Simulation summary

| compound | space group | case | functional | calculated direct band gap [eV] | lab value |
|---|---|---|---|---|---|
| BiIn3S6 | P21/m | (010) surface, 3.9 Å film | HISS+SOC | 2.732 | - |
| SnZrS3 | Pnma, #62 | (010) face, 5.5 Å thick | HISS | 2.806 | bulk SnZrS3 (Pnma): band gap = 1.21 eV (powder, optical measurement) |